DFT results

SrAuAs (#194)
functional: vdW-DF-C09
remark: without LO-TO splitting
highest zone-center phonon: 173 cm-1

Al2AsSb (P-4m2), +3% biaxial strain in the (001) plane, other dimensions held
functional: GGA-PBEsol
remark: without LO-TO splitting
highest zone-center phonon: 333 cm-1

La2YScO6 (P3m1)
functional: MACE-MPA-0 (machine-learned potential)
remark: without LO-TO splitting
highest zone-center phonon: 580 cm-1

HgZnTe2 (R3m), +3% biaxial strain in the (0001) plane, other dimensions held
functional: rev-vdW-DF2
remark: without LO-TO splitting
highest zone-center phonon: 163 cm-1

HfNbN2 (#187), uniaxial [11-20] strain of +1%
functional: SevenNet-0 (machine-learned potential)
remark: without LO-TO splitting
highest zone-center phonon: 601 cm-1

γ-copper(I) bromide (#216)
functional: PBE+D3(BJ)
remark: without LO-TO splitting
highest zone-center phonon: 152 cm-1
lab value: highest zone-centre phonon 138 cm⁻¹ (single crystal, 80 K, Raman)

SnTiS4 (#164)
functional: PET-OMAD-S+D3(BJ) (machine-learned potential)
remark: without LO-TO splitting
highest zone-center phonon: 375 cm-1

HfTaN2 (#164)
functional: rev-vdW-DF2
remark: without LO-TO splitting
highest zone-center phonon: 476 cm-1